DFT results

With HSE06+D3, we obtain for TiCl₂ [P6₃/mmc] (treated as non-magnetic) a calculated band-gap energy of 1.24 eV.
Calculations on MgBeS₂ [Pca2₁] with DD-r2SCANH yield a calculated band-gap energy of 5.48 eV.
With HSE06 hybrid DFT, we obtain for Ga₂AlN₃ [P3m1] a calculated band-gap energy of 3.48 eV. When Ga2AlN3 (alloy, P63mc) is measured, the band gap is 4.09 eV (film, photoluminescence peak).
With HSE06 hybrid DFT, we obtain for Li₁₆O₇ [Fm3̄m] a calculated band-gap energy of 2.78 eV.
With HSE06 hybrid DFT, we obtain for Ag3AsO4 [P-43n] a calculated band-gap energy of 1.24 eV. Experimentally, it has a band gap of 1.6 eV (powder).
With HSE06 hybrid DFT, we obtain for ZrPtSn [F-43m] a calculated band-gap energy of 1.30 eV.
Calculations on Sm3BiO3 [P42/mnm] with HSE06 hybrid DFT (remark: 4f levels left out) yield a calculated band-gap energy of 0.53 eV.
With r2SCAN meta-GGA, we obtain for Zr₄Mo₃Re₂Tc₃ [P6̄m2] a calculated band-gap energy of 0.00 eV.
With HSE06 hybrid DFT, we obtain for ReSeS [C2/c] a calculated band-gap energy of 1.86 eV. In the lab, ReSeS (alloy, P-1) shows an optical gap of 1.39 eV (exciton peak in optical absorption).
With HSE06 hybrid DFT, we obtain for InAsS₃ [Cmc2₁] a calculated band-gap energy of 1.52 eV.
Calculations on Mg5Al6O14 [P-1] with r2SCAN meta-GGA yield a calculated band-gap energy of 5.71 eV.
With an optimally tuned hybrid with spin-orbit coupling, we obtain for CaPbSe2 [R-3m] a calculated band-gap energy of 1.72 eV.